We ran r2SCAN+U on Li9Mn10O20 (P1) and found that its formation energy is -2.11 eV per atom.

When MnN (F-43m) is calculated with r2SCAN+rVV10, the formation energy is -0.49 eV per atom.

When the (112) surface of Mn2CoPb (Imm2) is calculated with DFT-r2SCAN, the surface energy is 0.71 J/m².

We ran DFT-r2SCAN on M'-type YbTaO4 and found that its volume is 11.9 Å³ per atom. In the lab, it shows a volume of 11.96 Å³/atom (diffraction).

We ran DFT-r2SCAN on AgAlTeSe (Cc) and found that its volume is 27.6 Å³ per atom.

When BaSiF6 (R-3m) is calculated with the RPA on formation and cohesion (on r2SCAN's orbitals), the formation energy by the RPA is -3.78 eV per atom and the cohesive energy by the RPA is 5.11 eV per atom. As measured, BaSiF6 (R-3m) has a formation enthalpy of -2952 kJ/mol.

When TbPtIn5 (P4/mmm) is calculated with isotropic Eliashberg theory in r2SCAN, the superconducting temperature by isotropic Eliashberg theory in r2SCAN is 0.3 K.

We ran r2SCAN+rVV10 on BaZnOSe (Cmcm) and found that its volume is 20.5 Å³ per atom.